Calculated properties

Compound & Symmetry & Case & Theory & Remark & Result & experiment \\
\hline
YSc2InN & P4/mmm & - & PBEsol & - & incompressibility 106 GPa & - \\
AgCu2I4 & I-4 & - & HSE06 & - & average volume per atom 33.2 A^3/atom & - \\
NiAs-type baria & P63/mmc & ε = +2.4% along [1-100], all other strain components zero & PBEsol+D3(BJ)+SOC & - & elastic strain energy 4.085 meV atom⁻¹; uniaxial stress (+ tensile, − compressive) 2.778 GPa & - \\
spinel zinc rhodate & - & - & PBEsol & - & average volume per atom 10.9 A^3/atom & volume = 11.12 Å³/atom (diffraction) \\
BaAuO2 & C2/m & - & B1WC & - & average volume per atom 17.4 A^3/atom & - \\
KMgBi & P4/nmm & at 2 GPa & RS-DDH & - & calculated band gap Eg 1.34 eV & KMgBi (P4/nmm) at ambient pressure: band gap = 0.02 eV (single crystal, 5.2 K, scanning tunnelling spectroscopy) \\
InAl3N4 & Amm2 & (001)-plane biaxial strain: +3% & PBEsol & without LO-TO splitting & highest Γ-point phonon frequency 712 cm^-1 & - \\
V2Ru3Zn & P4/mmm & - & PET-MAD-S 1.6 (machine-learned potential) & - & average volume per atom 13.5 A^3/atom & - \\